Computed values

In8P3As5 (P2); GFN1-xTB (tight binding) (remark: without LO-TO splitting); maximum zone-center phonon frequency (no LO-TO splitting) 336 cm^-1
magnesium orthotitanate (Mg2TiO4) (P-3m1); rigid-ion Morse (force field) (remark: without LO-TO splitting); maximum zone-center phonon frequency (no LO-TO splitting) 832 cm^-1; vs experiment: Mg2TiO4 (alloy, Fd-3m): highest zone-centre phonon 728 cm⁻¹ (Raman spectroscopy)
AuInSb2 (P-4m2); PBE (remark: without LO-TO splitting); maximum zone-center phonon frequency (no LO-TO splitting) 162 cm^-1
CuPt-ordered GaInSb2, +1.5% (0001) biaxial strain; PET-OMat-S (machine-learned potential) (remark: without LO-TO splitting); maximum zone-center phonon frequency (no LO-TO splitting) 189 cm^-1